Calculated properties

According to r²SCAN+rVV10, 1T-TaTe2 (space group P-3m1, trigonal) has a volume of 28 Å³ per atom. Measurements on TaTe2 (C2/m) find a volume of 26.32 Å³/atom (diffraction).

According to DFT-r2SCAN, the Mg-Sc-Rh compound MgSc2Rh (space group P4/mmm, tetragonal) (cell parameters taken from MgSc2Co) has a bulk modulus of 64 GPa.

At the rev-vdW-DF2 level, CdB2O4 (space group I4/m, tetragonal) (-3.6% strain along the [001] axis, no transverse cell relaxation) shows a theoretical smallest direct gap of 3.332 eV.

At the DFT-PBEsol level, Sr2CoN2O8 (space group C2/m, monoclinic) shows a net moment of 0.1 μB per atom.

According to DFT-PBEsol, In4S2SeTe3 (space group Imm2, orthorhombic) has a volume of 26 Å³ per atom.

At the DFT-HSE06 level, Li2TlICl2 (space group I-42m, tetragonal) shows a lattice constant a of 5.814 Å, a lattice constant c of 19.48 Å, a density of 4.197 g/cm³ and a mean distance to the nearest neighbour of 2.620 Å.

At the DFT-r2SCAN level, LaRuC2 (space group Cmcm) shows a density of states within about 0.2 eV of the Fermi level of 0.517 states/eV per atom.

At the SCAN+rVV10 level, MoWGe2Si2 (space group C2/m, monoclinic) (under 2.5 GPa) shows a density of states within about 0.2 eV of the Fermi level of 0.094 states/eV per atom.

According to DFT-HSE06, the nickel tungsten oxide NiWO4 (space group P2/c, monoclinic) (under 6 GPa) has a theoretical band gap of 3.2 eV. Experimentally, NiWO4 (monoclinic wolframite, P2/c) at ambient pressure has a band gap of 3.0 eV (powder, 300 K, optical absorption).

At the DFT-r2SCAN level, the iridium nickel silicide IrNi3Si2 (space group P-6m2, hexagonal) shows an energy of formation of -0.4 eV per atom.

At the DFT-r2SCAN level, the lead silicide Pb3Si13 (space group R3m, rhombohedral) (-1.5% uniaxial deformation along [0001]) shows a mean transverse strain of 0.297 %.

At the HISS level, the Ti-Ta-Mn compound Ti3TaMn4 (space group C2/m, monoclinic) shows a theoretical band gap of 0.0 eV.